rhombohedral AlIn₃O₆ (space group R32), R3 order with 38% unlike pairs by SevenNet-0 (machine-learned potential) => enthalpy of formation -1.91 eV per atom
orthorhombic As₃B₄In₄Sb₅ (space group Pmm2) by PET-OMat-S (machine-learned potential) => polycrystalline shear modulus in the Voigt-Reuss-Hill approximation 18.27 GPa, isotropic Young's modulus in the Voigt–Reuss–Hill (VRH) scheme 49.66 GPa, polycrystalline Poisson's ratio ν (Hill average) 0.359, empirical-model Hv 2.759 GPa, v_L (polycrystal) 3.807 km/s, shear sound speed (polycrystalline) 1.786 km/s
monoclinic Ga₅InS₂Se₄ (space group Cm), +3.6% biaxial strain in the (100) plane by HSE06@PBE => calculated direct band gap 1.311 eV
corundum-type titanium(III) oxide by PBE (remark: doubtful) => density of states N(E) averaged over approximately E_F ± 0.2 eV 0.401 states/eV per atom
tetragonal NbO₆SnSr₂ (space group I4/m) by optB88-vdW => calculated E_gap 0.00 eV
WS2, sheet, +1.6% uniaxial strain in its plane, at right angles to a shortest lattice vector by GFN1-xTB (tight binding) => E_strained − E_unstrained 2.565 meV per atom, σ_2D (uniaxial, tensile positive) 1.702 N/m
trigonal InN₂Tl (space group P3m1), +2% biaxial strain in the (10-10) plane, other dimensions held by PBEsol => E_strained − E_unstrained 9.780 meV per atom, mean in-plane stress σ_∥ (positive = tensile) 5.035 GPa
cubic Cd₄S₃Te (space group P4̄3m) by LDA (remark: without LO-TO splitting) => highest phonon wavenumber at q = 0 (without LO–TO splitting) 272 1/cm
rhombohedral As₃GaIn₃Sb (space group R3m) by PET-OMat-S (machine-learned potential) => polycrystalline shear modulus in the Voigt-Reuss-Hill approximation 25.91 GPa, isotropic Young's modulus in the Voigt–Reuss–Hill (VRH) scheme 65.74 GPa, elastic tensor component C11 87.77 GPa, elastic tensor component C12 30.72 GPa, elastic tensor component C13 23.97 GPa, elastic tensor component C33 93.22 GPa
CdO₂Pb, 2D sheet by PBE+D3 (remark: doubtful) => electron affinity 2.39 eV
monoclinic selenium (space group C2/m) by PBE+D2 => average volume per atom 22.3 Å^3/atom [measured: Se (P21/c): volume = 28.47 Å³/atom (173 K, diffraction)]
C2GeSi5 (space group Cmm2) by PET-OMat-S (machine-learned potential) => average volume per atom 15.3 Å^3/atom
tetragonal AgMn₆N₂Zn (space group P4/mmm), +3% uniaxial strain along [110] by SevenNet-0 (machine-learned potential) => E_strained − E_unstrained 2.819 meV per atom, σ (uniaxial, tension positive) 2.547 GPa
tetragonal Cu₂Pb (space group I4/mmm) by r2SCAN => average volume per atom 17.4 Å^3/atom
monoclinic BrPbS₂Sb (space group C2/m), -1% uniaxial strain along [100] by PBEsol => calculated direct band gap 1.259 eV
trigonal CdSSeZn (space group P3m1), +2.4% uniaxial strain along [0001] by LDA => lowest Γ-point phonon frequency excluding acoustic modes (imaginary reported as negative) 47.23 1/cm
Fe2NF (space group R3m) by PBEsol (remark: doubtful) => enthalpy of formation -0.58 eV per atom
cubic perovskite lanthanum scandate by PBEsol => relative total energy (I4/mcm phase taken as zero) 150.2 meV per atom
PbTiO3 (space group P4mm), +3.6% biaxial strain in the (001) plane, other dimensions held by vdW-DF-C09 => calculated E_gap 1.79 eV
CoPtNi2 (space group C2/m) by PBE => ρ 12.56 g/cm³, avg. NN distance r_NN 2.530 Å, unit cell dimension a 8.499 Å, length of lattice vector b 2.633 Å, lattice parameter c 4.465 Å, conventional unit cell angle β 100.7 °
monoclinic HZO (space group Pc), -1.6% biaxial strain in the (001) plane by r2SCAN => unit cell dimension a 4.987 Å, length of lattice vector b 4.963 Å, lattice parameter c 5.311 Å, ρ 8.432 g/cm³, avg. NN distance r_NN 2.047 Å, shortest Zr–neighbor distance in the first coordination shell 2.021 Å
In5TlBi6 (space group P-4m2) by LDA => enthalpy of formation 0.00 eV per atom
tetragonal Hf₂O₈SiSn (space group I4̄m2) by PET-OMat-S (machine-learned potential) => average volume per atom 12.2 Å^3/atom
MgPb2S2Se (space group Immm) by PET-MAD-S 1.6 (machine-learned potential) (remark: without LO-TO splitting) => highest phonon wavenumber at q = 0 (without LO–TO splitting) 218 1/cm
orthorhombic SiSn (space group Amm2) by r2SCAN (remark: doubtful) => density of states N(E) averaged over approximately E_F ± 0.2 eV 0.048 states/eV per atom
ReSe₄W, 2D sheet by PBE => E_vac − E_F 4.25 eV
cubic AuBiCu₂ (space group F4̄3m) by PBEsol (remark: doubtful: the k-mesh, or the interpolation on it, may be too coarse) => density of states N(E) averaged over approximately E_F ± 0.2 eV 0.473 states/eV per atom, mean magnitude of the group velocity on the Fermi surface 7.371 10⁵ m/s
orthorhombic iron disulfide, +1.6% uniaxial strain along [001] by LDA => distance from Fe to its farthest first-shell neighbor 2.210 Å, mean transverse strain ε_trans -0.369 %
hexagonal Ag₂Li (space group P6̄2m), -3.6% uniaxial strain along [1-100], other dimensions held by RPBE (remark: doubtful: the k-mesh, or the interpolation on it, may be too coarse) => density of states N(E) averaged over approximately E_F ± 0.2 eV 0.255 states/eV per atom
hexagonal Ge₄Li₉ (space group P6₃/mmc), +1.2% uniaxial strain along [0001] by PBE => average volume per atom 16.1 Å^3/atom [measured: unstrained Ge4Li9 (Cmcm): volume = 16.61 Å³/atom (diffraction)]
NiSiAs (space group F-43m) by LDA => average volume per atom 14.6 Å^3/atom
rhombohedral C₇Ta₆Zr (space group R3̄m), at 8 GPa by PBEsol => density of states N(E) averaged over approximately E_F ± 0.4 eV 0.289 states/eV per atom